Within PBEsol, In1 Li1 O1 [P4/mmm, tetragonal] ((001) in-plane biaxial strain of +1%) is found to have a DOS near E_F (about ±0.2 eV) of 0.158 states/eV per atom, an energy difference ΔE with respect to the unstrained lattice of 0.954 meV/atom and an avg. in-plane stress (+ = tension) of 1.488 GPa.

orthorhombic BaI2 [Pnma] was studied in PBE+D3(BJ), where its volume per atom equals 41.3 Å^3/atom. Experimentally, it has a volume of 42.18 Å³/atom (diffraction).

Co1 Pd1 Pt1 [P3m1, trigonal] was studied in r2SCAN, where its magnetic moment equals 0.89 μ_B/atom.

rock salt AgCl was studied in GW (G0W0@PBE), where its computed electronic band gap equals 2.43 eV. Experiment gives it a band gap of 3.25 eV (indirect).

Within HSE06, ordered Ba0.5Sr0.5MnO3 [P-6m2, hexagonal] (FM ordering) is found to have a maximum local spin moment of 2.920 μB.

Ag2 Cr1 F4 O1 [Cmc21, orthorhombic] was studied in r2SCAN, where its computed band gap on the k-point mesh, which may exceed the true gap (0 if below 0.1 eV) equals 0.00 eV.

Within PBE, Al2 O6 Sc1 Y1 [P-3m1, trigonal] (P = 2.5 GPa) is found to have an electron band mass of 0.43 m0.

Within PBEsol, Co2 Cu7 Fe3 [P-4m2, tetragonal] is found to have a DOS near E_F (about ±0.4 eV) of 0.887 states/eV per atom, a spin polarisation near the Fermi level of -64.35 % and a maximum local spin moment of 2.620 μB.

Within PBE, O8 Si1 Ti3 [P2/m, monoclinic] ((001) in-plane biaxial strain of -3.6%) is found to have a computed lowest direct bandgap of 1.782 eV.

Al2 Cu1 Rh1 [P4mm, tetragonal] was studied in BLYP, where its volume per atom equals 14.8 Å^3/atom.

Li3SbS4 [I-43m] was studied in HSE06, where its computed lowest direct bandgap equals 2.986 eV.

W4S5Se3 [Cm] (+1% uniaxial strain along [001], other dimensions held) was studied in PBE+D3(BJ) (remark: doubtful), where its electron band mass equals 0.44 m0.

Within PBE, Ge2 O8 Pb1 Si1 [P2, monoclinic] (remark: without LO-TO splitting) is found to have a top zone-centre optical mode of 771 cm-1.

Within PBEsol, CsRbSnF6 [P3m1] (+2% biaxial strain in the (10-10) plane) (remark: doubtful) is found to have a directional harmonic mean hole mass ⟨1/m_h*⟩⁻¹ of 6.155 m0.

Within PET-OMat-S (machine-learned potential), Co1 Ir1 Nb1 Ni1 [Pmmm, orthorhombic] is found to have an incompressibility of 234 GPa.

Within PBEsol, Ge3 Pd1 Pt3 Si1 [Pm, monoclinic] is found to have an E_f of -0.56 eV atom⁻¹.

As2 Mg3 P2 Sb2 [Cmm2, orthorhombic] was studied in LDA, where its DOS near E_F (about ±0.2 eV) equals 0.243 states/eV per atom.

Within PBE, Ir1 Ni3 Si2 [P-3m1, trigonal] is found to have a density of 10.07 g cm⁻³, an avg. NN distance r_NN of 2.381 Å, a lattice parameter along the a axis of 3.947 Å, a lattice constant c of 5.191 Å and an average of the 14 shortest interatomic distances from the Ir site of 2.647 Å.

Within PBE+D3(BJ), Al1 B3 N4 [Pmm2, orthorhombic] is found to have a longest B–X distance (X = first-shell neighbor) of 1.578 Å.

FeCoNi2 [Pmm2] was studied in PET-OMat-S (machine-learned potential), where its E_f equals -0.06 eV atom⁻¹.

Ga7PAs6 [R3] was studied in r²SCAN+D3(BJ), where its directional harmonic mean hole mass ⟨1/m_h*⟩⁻¹ equals 0.145 m0.

Within PBE, cubic KCdF3 is found to have a volume per atom of 17.8 Å^3/atom. Experiment gives KCdF3 (Pnma) a volume of 16.13 Å³/atom (diffraction).

InAlBi2 [R-3m] (+1.5% uniaxial strain along [0001]) was studied in PBE, where its lattice parameter along the a axis equals 4.236 Å, its lattice constant c equals 22.63 Å, its density equals 7.931 g cm⁻³, its avg. NN distance r_NN equals 3.022 Å, its shortest bond length from Al to its first coordination sphere equals 2.951 Å and its longest Al–X distance (X = first-shell neighbor) equals 2.951 Å.

YInAlN3 [P3m1] was studied in LDA, where its directional harmonic mean hole mass ⟨1/m_h*⟩⁻¹ equals 0.681 m0.